First-principles data

compound; symmetry; case; theory; remark; result; observed
NaYP2O7; P21; point defect Li_Na, on 1 of 4 sublattice sites; r²SCAN; -; "theoretical widest band gap in the vicinity of the Fermi level 5.929 eV; theoretical energy separation between the highest filled and lowest empty states 5.929 eV"; -
LiCa4B3N6; Im-3m; Ga substituting for B, 1 in 6; GW (G₀W₀@r2SCAN); -; "theoretical widest band gap in the vicinity of the Fermi level 3.267 eV; theoretical energy separation between the highest filled and lowest empty states 3.267 eV"; -
β-MgMoO4; C2/m; point defect Ga_Mg (site 2 of 2), 25% Ga-doped; HSE; -; "theoretical widest band gap in the vicinity of the Fermi level 3.124 eV; theoretical energy separation between the highest filled and lowest empty states 1.503 eV; total magnetization of the cell 1 μB"; undoped MgMoO4 (C2/m): band gap = 4.97 eV (single crystal, optical absorption edge)
KZnB3O6; P-1; neutral O vacancy (site 6 of 6), 44-atom cell; r2SCAN0; -; "theoretical widest band gap in the vicinity of the Fermi level 5.986 eV; theoretical energy separation between the highest filled and lowest empty states 5.986 eV"; -
Sc2MnS4; C2/m; -; LC-ωPBE; -; "theoretical widest band gap in the vicinity of the Fermi level 6.966 eV; theoretical energy separation between the highest filled and lowest empty states 6.966 eV; maximum local spin moment 4.557 μB"; Sc2MnS4 (cubic spinel, Fd-3m): ordered moment = 5.27 μB (single crystal, for Mn, 1.38 K, single-crystal neutron diffraction refinement)
Mg2SiO4; P-3m1; -; MS2; -; "theoretical widest band gap in the vicinity of the Fermi level 5.269 eV; theoretical energy separation between the highest filled and lowest empty states 5.269 eV"; Mg2SiO4 (forsterite, Pnma): band gap = 8.7 eV (300 K, normal-incidence specular reflectance)
hexagonal Cs2NaGaF6; -; point defect Rb_Cs (19-fold site), on 1 of 8 sublattice sites; B3LYP; -; "theoretical widest band gap in the vicinity of the Fermi level 8.620 eV; theoretical energy separation between the highest filled and lowest empty states 8.620 eV"; -
Zn3Ga2Sn3N8; P-4; point defect C_N (next to 1 Ga, 2 Sn and 1 Zn), 12.5% C-doped; r²SCAN; -; "theoretical widest band gap in the vicinity of the Fermi level 0.679 eV; theoretical energy separation between the highest filled and lowest empty states 0.000 eV"; -
B5P2AsSb2; Imm2; -; HSE; -; "theoretical widest band gap in the vicinity of the Fermi level 1.127 eV; theoretical energy separation between the highest filled and lowest empty states 1.127 eV"; -
Li2SnS3; C2/c; neutral point defect Sn_S (site 2 of 3), cell size N_atoms = 24; HSE; -; "theoretical widest band gap in the vicinity of the Fermi level 0.945 eV; theoretical energy separation between the highest filled and lowest empty states 0.945 eV"; undoped Li2SnS3 (C2/c): band gap = 2.38 eV
Zn3S2Se; P63mc; Cd substituting for Zn (next to 3 S and 1 Se), 1 in 24; HSE; -; "theoretical widest band gap in the vicinity of the Fermi level 2.666 eV; theoretical energy separation between the highest filled and lowest empty states 2.666 eV"; -
TaCl3Br; Immm; -; DD-r2SCANH; -; "theoretical widest band gap in the vicinity of the Fermi level 3.057 eV; theoretical energy separation between the highest filled and lowest empty states 3.057 eV"; -
Zn3Se2Te; P63mc; point defect S_Te, 25% S-doped; RS-DDH; -; "theoretical widest band gap in the vicinity of the Fermi level 1.269 eV; theoretical energy separation between the highest filled and lowest empty states 1.269 eV"; -
LiScRhSb; F-43m; -; OFR2; -; "theoretical widest band gap in the vicinity of the Fermi level 0.930 eV; theoretical energy separation between the highest filled and lowest empty states 0.930 eV"; -
double perovskite MgLa2ZrO6; -; point defect Sc_Zr, on 1 of 4 sublattice sites; RS-DDH; doubtful: the k-mesh, or the interpolation on it, may be too coarse; "theoretical widest band gap in the vicinity of the Fermi level 5.607 eV; theoretical energy separation between the highest filled and lowest empty states 0.782 eV"; -
HgZn5S6; P3m1; point defect Bi_S (site 5 of 6), on 1 of 24 sublattice sites; HSE; -; "theoretical widest band gap in the vicinity of the Fermi level 0.691 eV; theoretical energy separation between the highest filled and lowest empty states 0.000 eV"; -
Na3MgHP2O8; P-1; neutral point defect v_Na (3-fold site), cell size N_atoms = 45; r²SCAN; -; "theoretical widest band gap in the vicinity of the Fermi level 5.784 eV; theoretical energy separation between the highest filled and lowest empty states 0.000 eV"; -
ordered Cd0.6Zn0.4S0.8Te0.2; Imm2; neutral point defect v_Zn (next to 2 S and 2 Te), cell size N_atoms = 30; r²SCAN; -; "theoretical widest band gap in the vicinity of the Fermi level 0.751 eV; theoretical energy separation between the highest filled and lowest empty states 0.751 eV"; -
BaTi2HfO6; Pmn21; Y substituting for Ba, 1 in 4; r2SCAN50; -; "theoretical widest band gap in the vicinity of the Fermi level 3.226 eV; total magnetization of the cell 9 μB; maximum local spin moment 1.001 μB"; -
Ba2AgCuTe2F2; P-4m2; Sb substituting for Te, 1 in 8; HSE; -; "theoretical widest band gap in the vicinity of the Fermi level 1.992 eV; theoretical energy separation between the highest filled and lowest empty states 0.000 eV"; -
CuBiSe2; Pnma; -; HSE; -; "theoretical widest band gap in the vicinity of the Fermi level 1.052 eV; theoretical energy separation between the highest filled and lowest empty states 1.052 eV"; -
KNa2Au3As2; R-3m; neutral point defect v_As, cell size N_atoms = 32; HSE; doubtful: the moment doesn't fit the electron count, so bands are partly filled on this k-mesh; "theoretical widest band gap in the vicinity of the Fermi level 0.671 eV; theoretical energy separation between the highest filled and lowest empty states 0.000 eV; total magnetization of the cell 0.750 μB; maximum local spin moment 0.020 μB"; -
Ge6SSe3Te2; P1; -; r²SCAN; -; "theoretical widest band gap in the vicinity of the Fermi level 0.535 eV; theoretical energy separation between the highest filled and lowest empty states 0.535 eV"; -
bridgmanite (MgSiO3); -; point defect Pb_Si, 12.5% Pb-doped; HSE; -; "theoretical widest band gap in the vicinity of the Fermi level 5.286 eV; theoretical energy separation between the highest filled and lowest empty states 5.286 eV"; undoped MgSiO3 (enstatite, Pbca): band gap = 8.8 eV (300 K, normal-incidence specular reflectance)
3R graphite (C); -; point defect Cl_C, 3.12% Cl-doped; rVV10; doubtful; theoretical widest band gap in the vicinity of the Fermi level 0.303 eV; undoped C (diamond): band gap = 5.47 eV (near room temperature)
SrYAgSe3; Cmcm; -; HSEsol; -; "theoretical widest band gap in the vicinity of the Fermi level 2.250 eV; theoretical energy separation between the highest filled and lowest empty states 2.250 eV"; -
Sn3S5Se; -; point defect Bi_S (site 2 of 2) in a sheet, on 1 of 20 sublattice sites; HISS; doubtful: differences from other cells or methods may come from unequal k-meshes, smearings or other settings; "theoretical widest band gap in the vicinity of the Fermi level 0.687 eV; theoretical energy separation between the highest filled and lowest empty states 0.486 eV"; -
Ge4STe3; Cm; neutral S vacancy (site 1 of 2), 32-atom cell; HSE; -; "theoretical widest band gap in the vicinity of the Fermi level 0.653 eV; theoretical energy separation between the highest filled and lowest empty states 0.653 eV"; -
tetragonal CaWO4; -; point defect Se_W, 25% Se-doped; DD-RSH-CAM+SOC; -; "theoretical widest band gap in the vicinity of the Fermi level 7.713 eV; theoretical energy separation between the highest filled and lowest empty states 7.713 eV"; -
Mg3Cd4S6Se; Cm; point defect As_S (site 2 of 6), on 1 of 12 sublattice sites; r2SCANh; doubtful; theoretical widest band gap in the vicinity of the Fermi level 1.342 eV; -
ordered InP0.4As0.4Sb0.2; Cm; neutral point defect Sb_In (next to 3 P and 1 Sb), cell size N_atoms = 30; GW (G₀W₀@r2SCAN); -; "theoretical widest band gap in the vicinity of the Fermi level 0.464 eV; theoretical energy separation between the highest filled and lowest empty states 0.464 eV"; -
InGaP2; P-4m2; Te substituting for P (next to 4 In), 1 in 12; r²SCAN; -; "theoretical widest band gap in the vicinity of the Fermi level 1.069 eV; theoretical energy separation between the highest filled and lowest empty states 0.000 eV"; undoped InGaP2 (alloy, F-43m): band gap = 1.9 eV (295 K)